Simulation summary

When TaRuN2 (space group P-6m2) is calculated with DFT-LDA (remark: doubtful: it includes the strain energy of another functional's geometry), the formation energy per atom is -0.46 eV/atom. When BaAl2RuO6 (space group #11) is calculated with MACE-MPA-0 (machine-learned potential), the formation energy per atom is -2.33 eV/atom. We ran PET-OMat-S (machine-learned potential) on GeS (space group #63) (remark: doubtful: it includes the strain energy of another functional's geometry) and found that its formation energy per atom is -0.21 eV/atom. As measured, GeS (Pnma) has a formation enthalpy of -69 kJ/mol (298 K). When InGa2P3 (space group #146) is calculated with GGA-PBEsol (remark: doubtful: it includes the strain energy of another functional's geometry), the formation energy per atom is -0.30 eV/atom. We ran RPBE on NiPtS2 (space group #164) (remark: doubtful: it includes the strain energy of another functional's geometry) and found that its formation energy per atom is 0.04 eV/atom. When LaYAl2O6 (space group I-42m) is calculated with rSCAN (remark: doubtful: it includes the strain energy of another functional's geometry), the formation energy per atom is -3.68 eV/atom. We ran PET-OMAD-S (machine-learned potential) on NbMoN2 (space group #187) and found that its formation energy per atom is -0.89 eV/atom. When Si3GeSn2 (space group Imm2) is calculated with MS2, the formation energy per atom is 0.17 eV/atom. When BaSr3F8 (space group #166) is calculated with PET-MAD-S 1.6+D3(BJ) (machine-learned potential), the formation energy per atom is -4.29 eV/atom. We ran SevenNet-0+D3(BJ) (machine-learned potential) on cubic KNbO3 and found that its formation energy per atom is -2.53 eV/atom. Experimentally, KNbO3 (orthorhombic perovskite, Amm2) has a formation enthalpy of -1336 kJ/mol (powder, 298 K, oxide melt solution calorimetry with thermochemical cycle). We ran DFT-LDA on CeZr (space group #166) (remark: doubtful: it includes the strain energy of another functional's geometry) and found that its formation energy per atom is 0.15 eV/atom. When low cristobalite (SiO2) is calculated with MACE-MPA-0+D3(BJ) (machine-learned potential), the formation energy per atom is -2.99 eV/atom. Experiment gives it a formation enthalpy of -907.8 kJ/mol (alpha cristobalite, 298 K).